{"formula": "Nb₂VMo", "sg": "Fm-3m", "case": "(110) surface, 4.5 Å slab", "xc": "BLYP", "remark": "doubtful: it includes the strain energy of another functional's geometry", "surface formation energy [J m⁻²]": 1.94}
{"formula": "ordered YTe₀.₅Se₀.₅", "sg": "P6₃/mmc", "case": "(11-20) surface, 10.2 Å slab", "xc": "optPBE-vdW", "electronic density of states near the Fermi level (within about 0.2 eV) [states/eV per atom]": 0.682}
{"formula": "Sc₄RhPd₂Ga", "sg": "R-3m", "case": "point defect Cu_Pd, substituted fraction x = 1/8", "xc": "HSE06", "remark": "doubtful: it includes the strain energy of another functional's geometry", "substitution energy E_sub [eV]": 1.38}
{"formula": "IrO₃", "sg": "R-3c", "xc": "r2SCAN", "a-axis length [angstrom]": 4.807, "lattice constant c [angstrom]": 12.76}
{"formula": "BaPt₂Zn₂", "sg": "I4/mmm", "case": "neutral point defect Ptᵢ, 25-atom simulation cell, with respect to the elemental phases", "xc": "r²SCAN+SOC", "remark": "doubtful: it includes the strain energy of another functional's geometry", "E_f [eV]": 1.18}
{"formula": "SiSe", "sg": "Cmc2₁", "case": "two-dimensional crystal, layer number N = 1", "xc": "r²SCAN+D3(BJ)", "directionally averaged hole effective mass (harmonic mean) [m_e]": 0.985}
{"formula": "HgAlGa3Sb4Te", "sg": "Pm", "xc": "SevenNet-l3i5 (machine-learned potential)", "ΔH_f [eV/atom]": -0.15}
{"formula": "Mo2WPt6Ni3", "sg": "Cmmm", "xc": "HSE06", "ΔH_f [eV/atom]": -0.17}
{"formula": "CsSrBr₃", "sg": "R3c", "case": "(11-20) surface, 4.2 Å slab", "xc": "HSEsol", "theoretical minimum direct energy gap [eV]": 5.062}
{"formula": "ordered In₀.₇₅Ga₀.₂₅As", "sg": "P-4m2", "measured": "In0.75Ga0.25As (alloy, F-43m): band gap = 0.57 eV (12 K, band-to-band photoluminescence peak)", "xc": "HSE06", "theoretical maximum gap around the Fermi energy [eV]": 0.477, "theoretical HOMO-LUMO gap [eV]": 0.477}
{"formula": "MoZnInF₆", "sg": "P312", "case": "(11-20) surface, 11.0 Å slab", "xc": "r²SCAN+rVV10", "valence band maximum below the vacuum level [eV]": 5.04}
{"formula": "Cs₅CuSb₂", "sg": "R-3m", "case": "(11-20) surface, 9.5 Å slab", "xc": "HSE06", "valence band maximum below the vacuum level [eV]": 2.22}
{"formula": "PdZn₇", "sg": "Fm-3m", "case": "point defect Mg_Zn (next to 12 Zn), substituted fraction x = 1/28", "xc": "AM05", "remark": "doubtful: it includes the strain energy of another functional's geometry", "substitution energy E_sub [eV]": 0.11}
{"formula": "MgAg₆Al", "sg": "P4/mmm", "case": "neutral point defect Ag_Al, calculated in a cell of 32 atoms", "xc": "r2SCAN", "electronic density of states near the Fermi level (within about 0.4 eV) [states/eV per atom]": 0.272}
{"formula": "Rb₂Co₂NiS₄", "sg": "Fmmm", "case": "(110) surface, 9.8 Å slab", "xc": "vdW-DF2", "conduction band minimum below the vacuum level [eV]": 3.98}
{"formula": "Ca₂MnBr₆", "sg": "P-31m", "case": "neutral point defect Caᵢ, calculated in a cell of 27 atoms", "xc": "PBEsol+SOC", "net spin magnetization integrated over the cell [Bohr magnetons]": 13, "max. atomic spin moment m_s [Bohr magnetons]": 4.348, "max. abs. orbital moment on a single atom [Bohr magnetons]": 0.067}
{"formula": "Cd₄Zn₄Se₇Te", "sg": "Pmm2", "case": "neutral point defect Znᵢ, 32-atom simulation cell, with respect to the elemental phases", "xc": "PBEsol", "E_f [eV]": 2.14}
{"formula": "Si11C3", "sg": "Cm", "xc": "r2SCAN", "electronic density of states near the Fermi level (within about 0.4 eV) [states/eV per atom]": 0.118}
{"formula": "PtSi", "case": "(101) film, about 8 Å thick, with Pd for the outermost Pt", "xc": "optB86b-vdW", "electronic density of states near the Fermi level (within about 0.2 eV) [states/eV per atom]": 0.460}
{"formula": "Sc₅Sb₃S", "sg": "P6₃/mcm", "xc": "MACE-MPA-0 (machine-learned potential)", "ΔH_f [eV/atom]": -1.13}
{"formula": "CaMg₅La₄", "sg": "P4/mmm", "case": "(101) surface, 15.4 Å slab", "xc": "SOGGA", "electronic density of states near the Fermi level (within about 0.2 eV) [states/eV per atom]": 1.138}
{"formula": "Ti6Al2N", "sg": "Fm-3m", "xc": "TASK", "electronic density of states near the Fermi level (within about 0.4 eV) [states/eV per atom]": 0.921}
{"formula": "BiIn₂SbTe₆", "case": "neutral point defect v_Te (site 1 of 6) in a sheet, calculated in a cell of 20 atoms", "xc": "r2SCAN", "vertical distance between the top and bottom atoms [angstrom]": 7.462, "mean radial displacement of the defect's first coordination shell (positive outward) [angstrom]": 0.103, "largest displacement magnitude among host-lattice atoms [angstrom]": 0.757}
{"formula": "Al₅PAs₂Sb₂", "sg": "R3m", "xc": "revM06", "theoretical maximum gap around the Fermi energy [eV]": 2.548, "theoretical HOMO-LUMO gap [eV]": 2.548}
{"formula": "ordered Mg₀.₂Hg₀.₈Te", "sg": "Cm", "case": "point defect In_Hg (site 3 of 4), substituted fraction x = 1/12", "xc": "PBEsol", "theoretical HOMO-LUMO gap [eV]": 0.000}
{"formula": "CaAl₂O₄", "sg": "P2₁/m", "xc": "DD-r²SCANH", "theoretical maximum gap around the Fermi energy [eV]": 8.695, "theoretical HOMO-LUMO gap [eV]": 8.695}
{"formula": "LaYNi₄Sn₂", "sg": "P-6m2", "case": "point defect Fe_Ni (next to 1 La, 4 Ni, 3 Sn and 3 Y), substituted fraction x = 1/16", "xc": "PBEsol", "electronic density of states near the Fermi level (within about 0.4 eV) [states/eV per atom]": 0.733, "spin polarisation in the vicinity of the Fermi level [%]": -2.72, "net spin magnetization integrated over the cell [Bohr magnetons]": 0.589}
{"formula": "Ga3Al3P4As2", "sg": "Pm", "case": "Sn substituting for As (next to 1 Al and 3 Ga), 1 in 4", "xc": "HSE06", "theoretical maximum gap around the Fermi energy [eV]": 0.706, "theoretical HOMO-LUMO gap [eV]": 0.000}
{"formula": "MgMo₂O₅", "sg": "Cmcm", "xc": "r²SCAN+D3(BJ)-ATM", "remark": "doubtful: the cell's symmetry or starting geometry may have kept it from a lower structure", "electronic density of states near the Fermi level (within about 0.4 eV) [states/eV per atom]": 0.455}
{"formula": "Y₆BiSe₅", "sg": "C2/m", "case": "(010) surface, 12.3 Å slab", "xc": "r²SCAN+SOC", "workfunction [eV]": 2.68}
{"formula": "CdZn3Te4", "sg": "Pmm2", "case": "neutral Te vacancy (next to 2 Cd and 2 Zn), 32-atom cell", "xc": "evGW0@PBEsol", "theoretical maximum gap around the Fermi energy [eV]": 2.337, "theoretical HOMO-LUMO gap [eV]": 2.337}
{"formula": "RhCoCu₂Al₆", "sg": "P3m1", "case": "neutral point defect Rh_Al (next to 6 Al, 3 Co, 1 Cu and 1 Rh), calculated in a cell of 30 atoms", "xc": "r2SCAN", "electronic density of states near the Fermi level (within about 0.4 eV) [states/eV per atom]": 0.426}